hexagonal Yb2Ni12As7 in P-6, no. 174 | r²SCAN | shear modulus 46.2 GPa | Young's modulus 126 GPa | Poisson ratio 0.36 | density 9.23 g/cm³ | hydrostatic bulk modulus 151 GPa | universal anisotropy index 0.18; vs experiment: bulk modulus 111.3 GPa (powder, synchrotron XRD in a diamond anvil cell)
orthorhombic CaRhZn in Imma, no. 74 | r²SCAN | shear modulus 35.6 GPa | Young's modulus 94.8 GPa | Poisson ratio 0.33 | density 6.44 g/cm³ | hydrostatic bulk modulus 92.1 GPa | universal anisotropy index 0.84
tetragonal TaAgAl2 in P4/mmm, no. 123 | r²SCAN | shear modulus 78.8 GPa | Young's modulus 200 GPa | Poisson ratio 0.27 | density 8.85 g/cm³ | hydrostatic bulk modulus 146 GPa | universal anisotropy index 0.16
tetragonal Sr2Pt4ZnGe3 in P-4m2, no. 115 | r²SCAN | shear modulus 19.6 GPa | Young's modulus 55.5 GPa | Poisson ratio 0.42 | density 10.5 g/cm³ | hydrostatic bulk modulus 110 GPa | universal anisotropy index 6.0
CaMgSi in Pnma | r²SCAN | shear modulus 44.2 GPa | Young's modulus 104 GPa | Poisson ratio 0.18 | density 2.24 g/cm³ | hydrostatic bulk modulus 53.1 GPa | universal anisotropy index 0.15
tetragonal BaSr3Mg2 in P4mm, no. 99 | r²SCAN | shear modulus 10.2 GPa | Young's modulus 25.0 GPa | Poisson ratio 0.23 | density 2.75 g/cm³ | hydrostatic bulk modulus 15.3 GPa | universal anisotropy index 0.65
triclinic Li2Ca4Si4O13 in P-1, no. 2 | r²SCAN | shear modulus 49.8 GPa | Young's modulus 125 GPa | Poisson ratio 0.26 | density 2.90 g/cm³ | hydrostatic bulk modulus 84.9 GPa | universal anisotropy index 0.33
tetragonal La2CuIn8 in P4/mmm, no. 123 | r²SCAN | shear modulus 26.4 GPa | Young's modulus 68.6 GPa | Poisson ratio 0.30 | density 7.48 g/cm³ | hydrostatic bulk modulus 57.4 GPa | universal anisotropy index 0.23